PET-OMat-S (machine-learned potential) predicts that Co4OsN4 (P-43m) has a volume per atom of 10 Å^3/atom.
PET-OMat-S (machine-learned potential) gives Mg₅Co₉As₇ (P6̄) a volume per atom of 14 Å^3/atom.
PBE+D3 gives SiGe5N8 (Pm) a calculated energy band gap of 2.4 eV.
DFT (r2SCAN) gives rhombohedral Sb (R3̄m) a highest Γ-point phonon frequency of the simulation cell of 157.9 cm-1.
DFT (PBE) predicts that a sheet of PtSe₂ has an average two-dimensional elastic modulus E_2D of 66.84 N/m.
rSCAN predicts that SnGeS3Se (P1) (+3% biaxial strain in the (001) plane, other dimensions held) has an E_strain of 4.546 meV per atom and an average of the two in-plane principal stresses (tension taken as positive) of 0.862 GPa.
DFT (PBEsol) gives ScGaP₂O₈ (P4̄) (-2% (001) biaxial strain) an E_strain of 0.974 meV per atom and an average of the two in-plane principal stresses (tension taken as positive) of -0.477 GPa.
DFT (PBE) gives LuInGa2O6 (P-3m1) a bulk modulus B_0 of 167 GPa.
DFT (PBEsol) gives AuNiSeTe (R3m) (at 12 GPa) (remark: doubtful: the average over energy may be far from the value at the Fermi level itself, and can even change the other way) a density of states N(E) averaged over approximately E_F ± 0.2 eV of 0.538 states/eV per atom.
DFT (PBEsol) predicts that ThIr₂Si₂ (P4/nmm) (+3% (001) biaxial strain, out-of-plane dimension fixed) has a calculated energy band gap of 0.0 eV. Measurements on unstrained ThIr2Si2 (P4/nmm) find a band gap of 0 eV (a metal, no gap).
LAK predicts that TlBiSe₂ (R3̄m) (at 3 GPa) has a volume per atom of 30 Å^3/atom.
DFT (r2SCAN) gives Rb12IClBr10 (C2/m) (at 3 GPa) a volume per atom of 31 Å^3/atom.
MACE-MPA-0 (machine-learned potential) gives FeMoPBi (P3m1) a bulk modulus B_0 of 107 GPa.
Stillinger-Weber (force field) gives wurtzite CdS (P6₃mc) ([112̄0]–[0001] shear strain: +2.25%) a lowest optical phonon frequency at Γ (imaginary shown as negative) of 96.30 cm-1.
DFT (PBEsol) gives In (I4/mmm) a density of 7.442 g/cm3 and an average nearest-neighbour interatomic distance of 3.278 Å. As measured, it has a density of 7.3 g/cm³ (face-centred tetragonal, 293.2 K).
PW91 predicts that a sheet of MoSeTe (remark: doubtful) has an EA of 3.5 eV.
PET-MAD-S 1.6 (machine-learned potential) predicts that RbLiTa2O6 (R32) (at 5 GPa) has a volume per atom of 12 Å^3/atom.
PBE+D3(BJ) gives ordered In₀.₅Ga₀.₅Te (P6̄m2) a lowest optical phonon frequency at Γ (imaginary shown as negative) of 22.32 cm-1.
DFT (PBEsol) predicts that Fe₂CoNi (Pmmm) has a volume per atom of 11 Å^3/atom.
r2SCAN+rVV10 gives HfNi₂Si₂ (I4/mmm) a volume per atom of 13 Å^3/atom.
DFT (PBE) predicts that RuCoPtNi (Pmmm) has a magnetic moment per atom of 0.7 Bohr magnetons per atom.
EAM (force field) predicts that Fe7Co5Ni2 (P2/m) (-1% biaxial strain in the (001) plane) has a volume per atom of 11 Å^3/atom.
DFT (PBEsol) gives ordered Hf₀.₅Ti₀.₅Si₂ (Amm2) a formation energy of -0.7 eV atom⁻¹.
DFT (PBEsol) gives TiSnS4 (Pc) (+1.2% biaxial strain in the (001) plane) a lattice constant a of 6.009 Å, a lattice constant b of 6.381 Å, a cell length c of 6.109 Å, a density of 4.233 g/cm3, an average nearest-neighbour interatomic distance of 2.455 Å and a distance from titanium to the closest atom in its first coordination shell of 2.377 Å.